## orthorhombic lanthanum nickel carbide (LaNiC2) (space group Amm2)
PBE+D3 results
a: 3.950 Å
lattice parameter b: 4.540 Å
unit-cell edge length c: 6.084 Å
observed: a = 3.956, b = 4.563, c = 6.204 Å (on the paper's own axes)

## orthorhombic perovskite neodymium scandate
BEEF-vdW results
effective isotropic shear modulus μ: 81.2 GPa
orientation-averaged Young's modulus: 207 GPa
isotropic Poisson's ratio: 0.276
single-crystal elastic constant C11: 264 GPa
single-crystal elastic constant C12: 102 GPa
single-crystal elastic constant C13: 111 GPa

## cubic double perovskite Ba2YbTaO6
B3LYP results
atomic volume: 15.2 Å³ per atom
observed: volume 14.77 Å³/atom (diffraction)

## L12 scandium trialuminide
rVV10 results
effective isotropic shear modulus μ: 72.2 GPa
orientation-averaged Young's modulus: 170 GPa
isotropic Poisson's ratio: 0.180
single-crystal elastic constant C11: 182 GPa
single-crystal elastic constant C12: 41.7 GPa
single-crystal elastic constant C13: 41.7 GPa
observed: shear modulus 68.4 GPa (polycrystal, ultrasonic pulse echo), Young's modulus 166 GPa (295 K), Poisson's ratio 0.201

## hauerite (manganese disulfide) (space group Pa-3)
vdW-DF-cx results
total magnetic moment per atom: 0.33 μ_B/atom

## trigonal cesium hexafluorohafnate (Cs2HfF6) (space group P-3m1)
LDA results
remark: the highest polar mode's
TO phonon wavenumber at the Brillouin zone centre: 481 cm⁻¹

## orthorhombic barium manganese fluoride (BaMnF4) (space group Cmc2_1)
B3LYP results
calculated minimum direct energy gap: 5.30 eV

## atokite (Pd3Sn)
PET-OMATPES (a learned potential that was trained on r2SCAN), at its own relaxed structure and not DFT's results
atomic volume: 16.1 Å³ per atom
observed: volume 15.71 Å³/atom (diffraction)